Calculated properties

At the HSE06 level, a CdCl<sub>2</sub>(001) slab (Pnnm, #58) (3.9-Å-thick slab) shows a calculated band gap of 4.7 eV. As measured, bulk CdCl2 (phase not stated) has a band gap of 6.7 eV (35 K, approximate, onset of interband transition above exciton peak, reflectance).

According to PBE, a RuRh(11-20) slab (R-3m, #166) (8.1-Å-thick slab) has a calculated band gap of 0.0 eV.

At the HSE06 level, a two-dimensional structure of BiSbTe<sub>3</sub> (R3m, #160) (1-layer slab) shows a calculated band gap of 1.2 eV.

According to HSE06@PBE, a Zn<sub>3</sub>O<sub>2</sub>S(100) slab (Imm2, #44) (3.5-Å-thick slab) has a calculated band gap of 4.1 eV.

According to PBEsol+D3(BJ), an α-Al(110) slab (8.5-Å-thick slab) has a calculated band gap of 0.0 eV. Measurements on bulk Al (Fm-3m) find a band gap of 0 eV (a metal, no gap).

According to PBE+D3(BJ), a two-dimensional structure of ordered GaTe<sub>0.5</sub>Se<sub>0.5</sub> (R3m, #160) (3-layer stack) has a calculated band gap of 0.6 eV. Experiment gives GaTe0.5Se0.5 (alloy, monoclinic, C2/m) a band gap of 1.8 eV (nanostructure, photoluminescence).

According to r2SCAN+rVV10, wurtzite CdS (P6<sub>3</sub>mc, #186) has a calculated band gap of 1.6 eV. In the lab, it shows a band gap of 2.53 eV (hexagonal).

According to PBEsol, a Ga<sub>2</sub>AlPAs<sub>2</sub>(100) slab (I-4m2, #119) (7.9-Å-thick slab) has a calculated band gap of 1.0 eV.